Calculated properties

HfZrO4 in P21, no. 4, -3.6% biaxial strain in the (001) plane
functional: CHGNet 0.3.0+D3(BJ) (machine-learned potential)
mean atomic volume: 11.4 Å³/atom

B2 MgAu in Pm-3m
functional: DFT (PBE)
mean atomic volume: 18.1 Å³/atom
lab value: volume = 17.31 Å³/atom (diffraction)

TaMo2 in I4/mmm, no. 139
functional: EAM (force field)
mean atomic volume: 16.3 Å³/atom

In3ScO6 in R3
functional: DFT (PBE)
mean atomic volume: 13.1 Å³/atom

MgPt in R-3m, no. 166
functional: r2SCAN meta-GGA
mean atomic volume: 16.0 Å³/atom

ZrTiO4 in R-3m, no. 166
functional: r2SCAN meta-GGA
mean atomic volume: 10.1 Å³/atom

NbWSSe3 in P3m1, no. 156
functional: GFN1-xTB (tight binding)
mean atomic volume: 17.8 Å³/atom

Fe2CoPd in P4/mmm, no. 123
functional: SevenNet-0 (machine-learned potential)
remark: doubtful: it relaxed to a cell whose proportions differ from the given one's by over 8%
mean atomic volume: 12.4 Å³/atom